Computed values

Ba1 F1 Na1 Se1 [P4/nmm, no. 129] (using the NaBaTeF cell parameters) was studied in G0W0+BSE, where its refractive index at 589 nm including excitonic effects equals 2.020.
Within PET-MAD-S 1.6 (machine-learned potential), F1 H2 K2 Rb1 [I4/mmm, no. 139] (-0.75% biaxial strain parallel to (001)) is found to have a volume of 21.9 A^3/atom.
When unstrained Hf3N4 (I-43d) is measured, the volume is 10.75 Å³/atom (diffraction). Within DFT-PBEsol, cubic hafnium(IV) nitride (+1.5% [110] uniaxial strain) is found to have a volume of 10.6 A^3/atom.
YTlSe3 [R3m] was studied in r2SCAN+D3(BJ), where its volume equals 29.2 A^3/atom.
Within WC, LaSc3S4 [Pm-3m] (-0.75% biaxial strain in the (001) plane) is found to have a computed E_gap of 0.00 eV.
Al2 Mg2 S3 Te2 [P-3m1, no. 164] was studied in optB86b-vdW, where its harmonic average of the effective mass of holes over crystal directions equals 0.346 m0, its shear modulus (VRH average) equals 21.09 GPa, its VRH-averaged elastic modulus E equals 52.87 GPa, its C11 equals 87.85 GPa and its C12 equals 29.34 GPa.
Bi1 Ga1 Te2 [R-3m, no. 166] was studied in MS0, where its volume equals 29.9 A^3/atom.
Within DFT-PBEsol, Al4 Cu3 Ni1 [P4/mmm, no. 123] is found to have a formation energy of -0.31 eV per atom.
Within DFT-PBEsol, CoPdNi2In [P3m1] is found to have a lowest zone-centre optic mode frequency (negative when imaginary) of 107.8 cm⁻¹.
Within DFT-PBEsol, Br1 Lu1 Mo1 O4 [P-1, no. 2] is found to have a lowest zone-centre optic mode frequency (negative when imaginary) of 46.26 cm⁻¹.
Al6 Ni3 Rh1 [Amm2, no. 38] was studied in TPSS (remark: doubtful: it includes the strain energy of another functional's geometry), where its formation energy equals -0.59 eV per atom.
Al3 Fe6 Si2 V1 [Cmmm, no. 65] was studied in DFT-r2SCAN (remark: without LO-TO splitting), where its maximum zone-center phonon frequency (no LO-TO splitting) equals 410 cm⁻¹.
Within DFT-PBEsol, Br5 Cs2 Mo1 O1 [I4mm, no. 107] (-3% biaxial strain parallel to (001)) is found to have a net magnetic moment μ of 0.11 μB/atom.
Ag1 Ti1 Zn2 [Fm-3m, no. 225] was studied in mBEEF, where its volume equals 15.2 A^3/atom.
Measurements on ZnSe (F-43m) at ambient pressure find a volume of 22.76 Å³/atom (diffraction). Within MACE-MPA-0+D3(BJ) (machine-learned potential), zinc(II) selenide (under 0.5 GPa) is found to have a volume of 22.7 A^3/atom.
Within DFT-PBEsol, Ir4 P4 S1 Te3 [R3, no. 146] (+1.5% biaxial strain parallel to (0001)) is found to have a lowest zone-centre optic mode frequency (negative when imaginary) of 99.22 cm⁻¹.
Within PET-MAD-S 1.6 (machine-learned potential), Cl6 Pd1 Ra1 [R-3m, no. 166] is found to have an incompressibility of 22 GPa.
Within r2SCAN+D3(BJ), Cd1 Se2 Te2 Zn3 [R3m, no. 160] (+1.5% [11-20] uniaxial strain) is found to have a computed E_gap of 0.43 eV.
Nb2Pt [I4/mcm] (-1.6% biaxial strain in the (001) plane) was studied in DFT-r2SCAN, where its lowest zone-centre optic mode frequency (negative when imaginary) equals 91.92 cm⁻¹.
Cr1 Mo1 Ru1 [Imma, no. 74] was studied in N12, where its formation energy equals 0.22 eV per atom.
Br2 Cl6 I3 Sb1 [P-1, no. 2] (under 4.5 GPa) was studied in r2SCAN+D3(BJ), where its distance from bromine to the furthest atom in its first coordination sphere equals 2.484 Å and its volume change equals -21.00 %.
Mo1 Ru1 V2 [P4/mmm, no. 123] was studied in PET-OMAD-S (machine-learned potential) (remark: without LO-TO splitting), where its maximum zone-center phonon frequency (no LO-TO splitting) equals 287 cm⁻¹.
Within PET-OMat-S (machine-learned potential), Cu1 Nb1 Pd2 [P4/mmm, no. 123] (remark: doubtful: the cell is unstable against strain in DFT) is found to have an incompressibility of 150 GPa.
Within DFT-r2SCAN, strontium orthogermanate [Ama2, no. 40] is found to have a formation energy of -2.69 eV per atom.